Simulation summary

Formula; Symmetry; Functional; Average volume per atom [A^3/atom]; lab value
TlCuPt2O4; C2/m; r²SCAN+rVV10; 13.5; -
YbClF; P4/nmm; r2SCAN meta-GGA; 17.2; -
palladium(II) oxide; P42/m; DFT (PBE); 12.1; PdO (P42/mmc): volume 12.23 Å³/atom (diffraction)
Cs2P3; Fmmm; LAK; 36.7; volume 35.29 Å³/atom (diffraction)